DFT results

orthorhombic lanthanum chromium oxide
functional: DFT-HSE06
formation energy: -3.1 eV/atom
measured: formation enthalpy -1536 kJ/mol (298.15 K, from solid-state cell emf measured at 875-1175 K)

Sc5HfN4 (#12)
functional: DFT-PBEsol
formation energy: -1.7 eV/atom

ordered HgSe0.8S0.2 (#156)
functional: r2SCAN+rVV10
formation energy: -0.2 eV/atom

Y2Ir2Si (#15)
functional: DFT-r2SCAN
formation energy: -1.0 eV/atom

Zr6ZnGa (#225)
functional: DFT-r2SCAN
formation energy: -0.3 eV/atom

BiSb2Te3 (P-3m1)
functional: rev-vdW-DF2
formation energy: -0.1 eV/atom

Cd2ZnS3 (Imm2)
functional: DFT-r2SCAN
formation energy: -0.9 eV/atom

scheelite-type HfSiO4 (I41/a)
functional: DFT-r2SCAN
formation energy: -3.4 eV/atom
measured: HfSiO4 (I41/amd): formation enthalpy -2050 kJ/mol (powder, 298 K, drop solution calorimetry)